{"formula": "ordered RhAl₀.₅Ga₀.₅", "sg": "Fm3̄m, no. 225", "case": "1 + 1 superlattice", "xc": "r²SCAN", "D_calc [g/cm3]": 9.401, "avg. NN distance r_NN [Å]": 2.589, "cell parameter a [Å]": 5.979, "mean nearest-neighbour (NN) distance of aluminum for a coordination number of 8 [Å]": 2.589, "mean nearest-neighbour (NN) distance of gallium for a coordination number of 8 [Å]": 2.589}
{"formula": "IrIn₂Sn₂", "sg": "Aea2, no. 41", "case": "1 + 1 superlattice", "xc": "HSEsol", "theoretical VBM–CBM gap [eV]": 0.00}
{"formula": "ScAgCdP₂", "sg": "P3m1, no. 156", "xc": "BEEF-vdW", "ΔE_f [eV per atom]": -0.49}
{"formula": "TiVN₂", "sg": "R3̄m, no. 166", "case": "1 + 1 superlattice", "xc": "r²SCAN", "density of electronic states g(E) within roughly 0.4 eV on either side of the Fermi level [states/eV per atom]": 0.568}
{"formula": "TaNbMn2Ni4", "sg": "P4/mmm", "case": "1 + 1 superlattice", "xc": "rSCAN", "volume [A^3/atom]": 12.7}
{"formula": "RbGaS₂", "sg": "Ama2, no. 40", "xc": "PBEsol", "volume [A^3/atom]": 31.4, "observed": "RbGaS2 (C2/c): volume 26.01 Å³/atom (293 K, diffraction)"}
{"formula": "La4PTeSe2", "sg": "P2/m", "xc": "r²SCAN", "cell parameter a [Å]": 7.533, "lattice parameter b [Å]": 4.357, "lattice parameter c [Å]": 7.678, "D_calc [g/cm3]": 6.086, "avg. NN distance r_NN [Å]": 3.045, "conventional-cell β [°]": 109.2}
{"formula": "zinc blende ZnS", "xc": "AFQMC", "cohesive energy [eV per atom]": 3.210, "observed": "cohesive energy 609 kJ/mol (zinc blende)"}